{"compound": "monoclinic Cu2CeYSe4", "space_group": "C2/m", "method": "MACE-MPA-0 (machine-learned potential)", "V/N [Å^3/atom]": 26.0}
{"compound": "trigonal MgZn5Se3Te3", "space_group": "P3m1", "system": "+1.12% shear deformation between [11-20] and [0001]", "method": "HSE06@PBE", "calculated E_gap [eV]": 1.55}
{"compound": "SiO2", "space_group": "P6222", "system": "at 2.5 GPa", "method": "non-SCC DFTB (tight binding)", "V/N [Å^3/atom]": 12.8, "measured": "SiO2 (P6222) at ambient pressure: volume = 13.23 Å³/atom (diffraction)"}
{"compound": "orthorhombic ZrTaNbN3", "space_group": "Amm2", "system": "under uniaxial strain of -1.5% in the [100] direction", "method": "PBEsol", "unit-cell edge length a [Å]": 5.435, "b [Å]": 3.023, "c-axis length [Å]": 15.72, "crystal density [g/cm3]": 10.47, "average nearest-neighbor distance [Å]": 2.182, "shortest Zr–neighbor distance in the first coordination shell [Å]": 2.233}
{"compound": "rhombohedral Hf3W2N5", "space_group": "R-3m", "method": "rSCAN", "calculated E_gap [eV]": 0.00}
{"compound": "YFeO3", "space_group": "R-3", "method": "HSE06", "calculated E_gap [eV]": 3.49, "measured": "YFeO3 (Pnma): band gap = 2.6 eV (n-type electrode)"}
{"compound": "orthorhombic SnGaGe2", "space_group": "Pmm2", "method": "LDA", "V/N [Å^3/atom]": 20.1}
{"compound": "tetragonal ordered Ba0.5Ca0.5TiO3", "space_group": "P4mm", "system": "(001) plane strained biaxially by -2%", "method": "PBE", "V/N [Å^3/atom]": 13.6}
{"compound": "Zr3N2O3", "space_group": "Cmc21", "method": "PBEsol", "calculated Eg (direct) [eV]": 2.830}
{"compound": "trigonal ordered In0.5Ga0.5P0.5As0.5", "space_group": "P3m1", "method": "PET-MAD-S 1.6 (machine-learned potential)", "enthalpy of formation [eV per atom]": -0.40}
{"compound": "tetragonal KLaTi2O6", "space_group": "P4/mmm", "method": "LDA", "unit-cell edge length a [Å]": 3.852, "c-axis length [Å]": 7.747, "crystal density [g/cm3]": 5.342, "average nearest-neighbor distance [Å]": 2.074, "shortest K–neighbor distance in the first coordination shell [Å]": 2.724, "longest K–neighbour distance in the first coordination sphere [Å]": 2.849}
{"compound": "hexagonal tungsten mononitride (WN)", "space_group": "P63/mmc", "method": "LDA", "V/N [Å^3/atom]": 9.7, "measured": "WN (P-6m2): volume = 10.23 Å³/atom (diffraction)"}
{"compound": "rhombohedral IrCo3Si4", "space_group": "R3", "system": "uniaxial ε_[0001] = +2%, ε⊥ = 0", "method": "PBE", "average nearest-neighbor distance [Å]": 2.358, "shortest Co–neighbor distance in the first coordination shell [Å]": 2.343, "longest Co–neighbour distance in the first coordination sphere [Å]": 2.860}
{"compound": "γ-TiH", "space_group": "P42/mmc", "system": "at 2.5 GPa", "method": "RPBE", "DOS within ~0.2 eV of EF [states/eV per atom]": 0.541, "mean Fermi velocity ⟨vF⟩ [10⁵ m/s]": 2.608}
{"compound": "Ti3RuFe4C2", "space_group": "P4/mbm", "method": "PBE", "maximum local spin moment [μB]": 0.000}
{"compound": "hexagonal MoSeTe", "space_group": "P-6m2", "system": "+4.5% shear deformation between [11-20] and [0001]", "method": "r²SCAN+rVV10", "lowest q = 0 optical phonon frequency ν_opt (minus sign if imaginary) [cm⁻¹]": 19.76}
{"compound": "SnGeSe2", "space_group": "Cmc21", "system": "+2.4% biaxial strain in the (100) plane", "method": "HSE06@PBE", "calculated E_gap [eV]": 0.55}
{"compound": "rhombohedral CdIn4As4Te", "space_group": "R3m", "method": "PBE", "remark": "without LO-TO splitting", "highest-frequency Γ mode without LO–TO splitting [cm⁻¹]": 208}
{"compound": "rhombohedral InNbCS", "space_group": "R3m", "method": "r2SCAN", "V/N [Å^3/atom]": 18.3}
{"compound": "trigonal SnBi2Sb2Te7", "space_group": "P-3m1", "method": "PBE+D3(BJ)", "V/N [Å^3/atom]": 32.3}
{"compound": "InGaAlP3", "space_group": "P3m1", "system": "on the lattice of InGaAlAs3", "method": "PET-MAD-S 1.6 (machine-learned potential)", "second-order elastic constant C44 [GPa]": 34.39, "Poisson's ratio (Hill)": 0.184, "polycrystalline longitudinal elastic wave velocity vl [km/s]": 5.368, "polycrystalline shear wave velocity [km/s]": 3.341, "θD from elastic constants [K]": 376.6}
{"compound": "cubic VMnNiGe", "space_group": "F-43m", "system": "under 16 GPa", "method": "LDA (VWN)", "magnetization M [μ_B/atom]": 0.13}
{"compound": "simple cubic Bi", "space_group": "Pm-3m", "method": "PBE", "incompressibility [GPa]": 47, "measured": "Bi (I, R-3m): bulk modulus = 31.5 GPa"}
{"compound": "monoclinic ordered CdS0.5Se0.5", "space_group": "Cm", "system": "+4.5% shear deformation between [100] and [010]", "method": "PET-MAD-S 1.6 (machine-learned potential)", "total energy per atom referenced to zero strain [meV/atom]": 2.335, "shear stress [GPa]": 0.597}
{"compound": "orthorhombic Ga6P5As", "space_group": "C222", "method": "PET-OMAD-S (machine-learned potential)", "enthalpy of formation [eV per atom]": -0.38}
{"compound": "trigonal ordered SnSSe0.5Te0.5", "space_group": "P3m1", "method": "PBE+D3", "lowest q = 0 optical phonon frequency ν_opt (minus sign if imaginary) [cm⁻¹]": 22.99}
{"compound": "GaAlNAs", "space_group": "P3m1", "method": "r²SCAN+rVV10", "DOS within ~0.2 eV of EF [states/eV per atom]": 0.093}
{"compound": "orthorhombic ordered KTa0.5Nb0.5S3", "space_group": "Pmm2", "method": "PBEsol", "remark": "doubtful: it includes the strain energy of another functional's geometry", "enthalpy of formation [eV per atom]": -1.05}
{"compound": "orthorhombic InB5P6", "space_group": "Amm2", "method": "LDA", "DOS within ~0.4 eV of EF [states/eV per atom]": 0.091}
{"compound": "trigonal ordered HfW0.5Mo1.5N3", "space_group": "P3m1", "method": "PBEsol", "V/N [Å^3/atom]": 10.4}
{"compound": "TiTaSi2", "space_group": "Pmm2", "method": "LDA", "remark": "without LO-TO splitting", "highest-frequency Γ mode without LO–TO splitting [cm⁻¹]": 428}
{"compound": "tetragonal Ba8Sb4OH2", "space_group": "I4/mmm", "system": "(001) plane strained biaxially by +2.4%", "method": "PBEsol", "strain perpendicular to the (001) plane [%]": -1.111}